Simulation summary

Q: What does SevenNet-0 (machine-learned potential) give for KIrF₆ in R-3m, rhombohedral (remark: without LO-TO splitting)?
A: The highest zone-center phonon frequency is 608 cm-1.

Task: estimate the DFT-PBEsol result for Pt2Pb3 in P-3m1.
Answer: elastic constant C33 91.46 GPa, elastic constant C44 23.09 GPa, Poisson's ratio (Hill average) 0.405, longitudinal speed of sound in a polycrystal 2.719 km/s, transverse speed of sound in a polycrystal 1.086 km/s and elastic Debye temperature 127.4 K

Q: What does revTPSS give for PtAuO₂ in P2/m, monoclinic (uniaxially strained by -3% along [001])?
A: The density of states within about 0.2 eV of the Fermi level is 0.390 states/eV per atom.

Q: What does GLLB-SC give for CB4Cl6O in R3m (remark: doubtful: the result may have an error that comes from the set-up or the analysis)?
A: The mean electron effective mass is 3.18 m_e.

Task: estimate the DFT-r2SCAN result for Co₄Rh₅Zn in P4/mmm, tetragonal.
Answer: formation energy -0.06 eV/atom

Q: What does DFT-r2SCAN give for theta-Al₂O₃ in C2/m, monoclinic (uniaxially strained by +3.6% along [100])?
A: The volume is 9.5 Å³/atom.
In experiments on unstrained Al2O3 (C2/m), the volume is 9.37 Å³/atom (diffraction).

Task: estimate the rVV10 result for C14H8S2 in P21/c.
Answer: mean electron effective mass 2.02 m_e

Q: What does HSE06+D3 give for C₇H₈N₄Te in P2₁, monoclinic (-3% equibiaxial strain in (010))?
A: The longest distance from C to its first shell of neighbours is 1.416 Å.